{"formula": "tetragonal Ba₃ZrTi₂O₉", "sg": "P4/mmm", "xc": "MACE-MPA-0 (machine-learned potential)", "formation energy [eV per atom]": -3.26}
{"formula": "GeAs₂STe₃", "case": "isolated sheet", "xc": "DFT (LDA)", "remark": "doubtful", "ionization potential [eV]": 4.64}
{"formula": "tetragonal Ba₂ZrHfO₆", "sg": "P4/mmm", "xc": "DFT-PBEsol", "formation energy [eV per atom]": -3.40}
{"formula": "orthorhombic TiWO₅", "sg": "Amm2", "case": "+2.4% biaxial strain in the (001) plane", "xc": "DFT-r2SCAN", "remark": "doubtful", "density of states within about 0.2 eV of the Fermi level [states/eV per atom]": 0.053, "energy relative to the unstrained cell [meV/atom]": 23.61}
{"formula": "Nb2Ti2CN", "sg": "Pm", "xc": "rev-vdW-DF2", "calculated band gap [eV]": 0.00}
{"formula": "trigonal In₃GaTe₂Se₂", "sg": "P3m1", "xc": "r2SCAN+rVV10", "calculated band gap [eV]": 0.57}
{"formula": "orthorhombic Ti₂VC₃", "sg": "Immm", "xc": "DFT-PBEsol", "longest distance from Ti to its first shell of neighbours [Å]": 2.137}
{"formula": "monoclinic ordered SrI₀.₂₅Cl₁.₇₅", "sg": "Pm", "xc": "PET-OMat-S (machine-learned potential)", "shear modulus (Hill average) [GPa]": 10.67, "Young's modulus (Hill average) [GPa]": 27.86, "Poisson's ratio (Hill average)": 0.305, "longitudinal speed of sound in a polycrystal [km/s]": 3.267, "transverse speed of sound in a polycrystal [km/s]": 1.730, "elastic Debye temperature [K]": 189.2}
{"formula": "monoclinic MgCdCo₄O₆", "sg": "Cm", "xc": "CHGNet 0.3.0 (machine-learned potential)", "remark": "not the ground state; without LO-TO splitting", "highest zone-center phonon frequency [cm⁻¹]": 413}
{"formula": "rhombohedral PbZnTe₂", "sg": "R3̄m", "xc": "DFT-PBEsol", "volume [Å³ per atom]": 27.6}
{"formula": "tetragonal PtBi₄", "sg": "P4/nbm", "xc": "DFT-PBE", "remark": "without LO-TO splitting", "highest zone-center phonon frequency [cm⁻¹]": 101}
{"formula": "hexagonal MgZn₂O₃", "sg": "P6₃mc", "xc": "HSE06@PBE", "calculated band gap [eV]": 3.18, "experimental value": "MgZn2O3 (alloy, P63mc): band gap = 3.99 eV (film, optical transmission)"}
{"formula": "Ga2PAs", "sg": "P3m1", "case": "P3m1 order with 33% unlike pairs", "xc": "DFT (LDA)", "energy relative to the P3m1 order with 17% unlike pairs [meV/atom]": 0.127}
{"formula": "WCTe", "sg": "Cmc21", "xc": "PBE+D3(BJ)", "formation energy [eV per atom]": 0.58}
{"formula": "trigonal Hf₂ZrCN₂", "sg": "P3m1", "xc": "PET-OMAD-S (machine-learned potential)", "volume [Å³ per atom]": 11.8}
{"formula": "rhombohedral ZnHfO₃", "sg": "R3c", "xc": "HSE06@PBE", "calculated band gap [eV]": 5.44}